Simulation summary

When InAs (P63mc) is measured, the highest zone-centre phonon is 217.2 cm⁻¹ (nanostructure, 78 K, Raman scattering). When wurtzite InAs [P63mc] is calculated with GFN1-xTB (tight binding) (remark: without LO-TO splitting), the highest-frequency Γ mode without LO–TO splitting is 232 cm-1.

When tetragonal ZrMg [P4/mmm] (on the lattice of PdMg) is calculated with PBEsol (remark: without LO-TO splitting), the highest-frequency Γ mode without LO–TO splitting is 405 cm-1.

When KMgAs [P4/nmm] (+3% biaxial strain in the (100) plane, other dimensions held) is calculated with PBE (remark: without LO-TO splitting), the highest-frequency Γ mode without LO–TO splitting is 279 cm-1.

When orthorhombic Sc$_3$Zr$_2$N$_3$O$_4$ [Immm] is calculated with SevenNet-l3i5 (machine-learned potential) (remark: without LO-TO splitting), the highest-frequency Γ mode without LO–TO splitting is 846 cm-1.

We ran MACE-MPA-0 (machine-learned potential) on tetragonal SrTi$_2$ZrO$_6$ [P4/mmm] (remark: without LO-TO splitting) and found that its highest-frequency Γ mode without LO–TO splitting is 764 cm-1.

When monoclinic Rb$_2$K$_2$Se$_3$S$_3$ [Cm] is calculated with PBE (remark: without LO-TO splitting), the highest-frequency Γ mode without LO–TO splitting is 431 cm-1.

We ran PET-OMat-S (machine-learned potential) on tetragonal IrRhAl$_2$ [P4/mmm] (remark: without LO-TO splitting) and found that its highest-frequency Γ mode without LO–TO splitting is 407 cm-1.

When Ir4Ni2Ge3 [Amm2] is calculated with PET-OMat-S (machine-learned potential) (remark: without LO-TO splitting), the highest-frequency Γ mode without LO–TO splitting is 267 cm-1.

We ran SevenNet-l3i5 (machine-learned potential) on monoclinic In$_2$GeSiO$_7$ [Cm] (remark: without LO-TO splitting) and found that its highest-frequency Γ mode without LO–TO splitting is 1031 cm-1.

When tetragonal InAlSb$_2$ [P$\bar{4}$m2] (+0.8% uniaxial strain along [001]) is calculated with PBE+D4 (remark: without LO-TO splitting), the highest-frequency Γ mode without LO–TO splitting is 312 cm-1.

When orthorhombic TiAl$_2$ [Cmmm] (+0.75% uniaxial strain along [001]) is calculated with MEAM (force field) (remark: without LO-TO splitting), the highest-frequency Γ mode without LO–TO splitting is 373 cm-1.

We ran LDA on tetragonal Al$_2$GaAs$_3$ [I$\bar{4}$m2] (+3% biaxial strain in the (110) plane) (remark: without LO-TO splitting) and found that its highest-frequency Γ mode without LO–TO splitting is 382 cm-1.

We ran MACE-MPA-0 (machine-learned potential) on cubic SnGe [F$\bar{4}$3m] (at 1 GPa) (remark: without LO-TO splitting) and found that its highest-frequency Γ mode without LO–TO splitting is 201 cm-1.

When cubic LiCaPb$_2$ [F$\bar{4}$3m] (on the lattice of LiCaIn2) is calculated with PBEsol (remark: without LO-TO splitting), the highest-frequency Γ mode without LO–TO splitting is 274 cm-1.

We ran PBE on KO3Br [R3m] (+1.6% uniaxial strain along [1-100]) (remark: without LO-TO splitting) and found that its highest-frequency Γ mode without LO–TO splitting is 758 cm-1.

When trigonal Sn$_3$SiO$_8$ [P3m1] is calculated with SevenNet-l3i5 (machine-learned potential) (remark: without LO-TO splitting), the highest-frequency Γ mode without LO–TO splitting is 1043 cm-1.

When orthorhombic Nb$_2$CuAl [Pmmm] (+2% biaxial strain in the (001) plane, other dimensions held) is calculated with PBEsol (remark: without LO-TO splitting), the highest-frequency Γ mode without LO–TO splitting is 330 cm-1.

We ran PBE on InTaN2F2 [P-4m2] (remark: without LO-TO splitting) and found that its highest-frequency Γ mode without LO–TO splitting is 578 cm-1.

We ran PET-OMAD-S (machine-learned potential) on monoclinic InB$_2$N$_3$ [Cm] (remark: without LO-TO splitting) and found that its highest-frequency Γ mode without LO–TO splitting is 1221 cm-1.

We ran GFN1-xTB (tight binding) on monoclinic PdNi$_3$Si$_4$ [Pm] (remark: doubtful: it relaxed to a cell whose proportions differ from the given one's by over 8%; without LO-TO splitting) and found that its highest-frequency Γ mode without LO–TO splitting is 320 cm-1.

When tetragonal Pb$_2$SSe [P4/mmm] is calculated with MACE-MPA-0 (machine-learned potential) (remark: without LO-TO splitting), the highest-frequency Γ mode without LO–TO splitting is 91 cm-1.

In the lab, unstrained Li3VO4 (Pmn21) shows a highest zone-centre phonon of 884 cm⁻¹ (powder, infrared absorption). We ran PBE on orthorhombic Li$_3$VO$_4$ [Pmn2$_1$] (-0.8% uniaxial strain along [010]) (remark: without LO-TO splitting) and found that its highest-frequency Γ mode without LO–TO splitting is 823 cm-1.

When tetragonal Pb$_2$TiRuO$_6$ [P4/mmm] is calculated with LDA (remark: without LO-TO splitting), the highest-frequency Γ mode without LO–TO splitting is 750 cm-1.

We ran LDA on tetragonal SnHgS$_2$ [P$\bar{4}$m2] (remark: without LO-TO splitting) and found that its highest-frequency Γ mode without LO–TO splitting is 240 cm-1.